DFT results

Calculations on monoclinic WMo3S4Se4 (space group Pm) ((001) in-plane biaxial strain of +2%) with HSE06@PBE yield a calculated smallest direct gap of 1.428 eV. With mBJ, we obtain for In2GaAlO6 (space group R3) (+2% uniaxial strain along [0001], other dimensions held) a mean electron mass of 0.32 electron masses. Calculations on tetragonal BaSrNb2O6 (space group P4/mmm) ((100) in-plane biaxial strain of +3%) with SevenNet-l3i5 (machine-learned potential) yield an energy relative to the unstrained cell of 25.44 meV/atom and a mean in-plane stress, positive in tension of 9.221 GPa. With HSE06, we obtain for LaMnO3 (space group R-3c) (spins ferromagnetic) a net moment of 0.80 μB per atom. Calculations on SbB5N6 (space group R32) with LDA (remark: doubtful) yield a density of states within about 0.4 eV of the Fermi level of 0.351 states/eV per atom. With r2SCAN+rVV10, we obtain for monoclinic WMo3O12 (space group Pm) a mean electron mass of 0.95 electron masses. Calculations on orthorhombic Re3Fe3Pt2 (space group Amm2) with LAK (remark: doubtful: it includes the strain energy of another functional's geometry) yield an energy of formation of 0.08 eV per atom. Calculations on CaLaFe2O6 (space group Fm-3m) with PBE yield a density of states within about 0.2 eV of the Fermi level of 0.340 states/eV per atom, a spin polarisation near the Fermi level of -50.68 %, a shear modulus (Hill average) of 86.74 GPa, a Young's modulus (Hill average) of 221.6 GPa, an elastic constant C11 of 273.6 GPa and an elastic constant C12 of 112.3 GPa. With PBE, we obtain for monoclinic NaLiTaNbO6 (space group C2) (-1% uniaxial strain parallel to [001]) a hole mass (harmonic mean over directions) of 1.944 m_e, an energy relative to the unstrained cell of 0.553 meV/atom and a uniaxial stress, positive in tension of -0.980 GPa. With PBEsol, we obtain for ZrSi2-type hafnium disilicide an energy of formation of -0.66 eV per atom. With LDA, we obtain for PbCdSe2 (space group P-6m2) (remark: doubtful) a density of states within about 0.2 eV of the Fermi level of 0.192 states/eV per atom. Calculations on InGaTe2 (space group I222) with HSEsol (remark: doubtful: the step to a band edge, which was taken from another method's bands, may not hold here) yield a calculated band gap of 0.50 eV. With LDA, we obtain for monoclinic TiPt2PdSi4 (space group Pm) a volume of 14.7 Å³ per atom. With LDA, we obtain for antifluorite magnesium silicide a volume of 20.4 Å³ per atom. In experiments on it, the volume is 21.34 Å³/atom (diffraction). With r²SCAN, we obtain for Cu2CoSiS4 (space group I-42m) (-0.8% biaxial strain in the (001) plane) a lattice constant a of 5.144 Å, a lattice constant c of 10.53 Å, a density of 4.083 g/cm³, a mean distance to the nearest neighbour of 2.199 Å, a shortest distance from S to its first shell of neighbours of 2.152 Å and a longest distance from S to its first shell of neighbours of 2.291 Å. As measured, unstrained Cu2CoSiS4 (I-42m) has a = 5.269, c = 10.336 Å (295 K, powder XRD). As measured, unstrained Cu2CoSiS4 (tetragonal, I-42m) has a density of 3.9764 g/cm³ (calculated from X-ray cell). Calculations on hexagonal boron nitride (space group P-6m2) ((0001) biaxial strain, ε∥ = +2%, ε⊥ = 0) with HSE06 yield a calculated smallest direct gap of 5.670 eV. In the lab, BN (hexagonal (layered), P63/mmc) shows a smallest direct gap of 6.42 eV (film, 300 K, photocurrent excitation spectroscopy). With r²SCAN, we obtain for fcc nickel a net moment of 0.72 μB per atom. As measured, Ni (Fm-3m) has a saturation moment per atom of 0.6 μB (bulk). Calculations on monoclinic InGa3Al2N6 (space group Cm) ([100]–[010] shear strain: +3.38%) with PBE yield a calculated band gap of 1.57 eV. With PBEsol, we obtain for cubic CuWO3 (space group Pm-3m) a Poisson's ratio (Hill average) of 0.419. Calculations on orthorhombic SrMnOF4 (space group Fdd2) with PBE+U yield a net moment of 0.43 μB per atom. Calculations on CdSnO2 (space group P4mm) with TPSS yield a calculated band gap of 0.67 eV. Calculations on monoclinic Sn5Si3 (space group Cm) ([010]–[001] shear strain: +2.25%) with AM05 yield an energy relative to the unstrained cell of 1.441 meV/atom and a shear stress of 0.727 GPa. Calculations on tetragonal SrZn2Ge2 (space group I4/mmm) (under 0.5 GPa pressure) with BLYP yield a volume of 22.5 Å³ per atom. Calculations on SrCaO2 (space group R-3m) (at 4 GPa) with rigid-ion Morse (force field) yield an elastic constant C44 of 84.10 GPa. With PBEsol, we obtain for TaVN (space group P4/nmm) (remark: doubtful: it includes the strain energy of another functional's geometry) an energy of formation of -0.97 eV per atom. Calculations on skutterudite rhodium triantimonide with PBEsol yield a lattice constant a of 9.248 Å, a density of 7.864 g/cm³ and a mean distance to the nearest neighbour of 2.608 Å. Experimentally, it has a = 9.232 Å (skutterudite, 298 K) and a density of 7.9 g/cm³ (skutterudite, 298 K, X-ray density). Calculations on a freestanding sheet of SnPtS4 with optB88-vdW yield a mean electron mass of 0.51 electron masses. Calculations on gray antimony (Sb) (-2.4% uniaxial strain parallel to [0001]) with SCAN (remark: doubtful: the k-mesh, or the interpolation on it, may be too coarse) yield a density of states within about 0.2 eV of the Fermi level of 0.102 states/eV per atom. With GW (G0W0@PBE), we obtain for monoclinic Li6NBr3 (space group C2/m) a calculated smallest direct gap of 3.894 eV. Calculations on rock-salt lead telluride (space group Fm-3m) (+2.4% uniaxial strain parallel to [001]) with CHGNet 0.3.0 (machine-learned potential) yield an energy relative to the unstrained cell of 0.784 meV/atom and a uniaxial stress, positive in tension of 0.250 GPa. Calculations on tetragonal lanthanum niobate (space group P-4m2) with PBE (remark: doubtful) yield a mean electron mass of 0.68 electron masses. With PBE, we obtain for SnPbSi (space group Pm) an energy of formation of 0.26 eV per atom.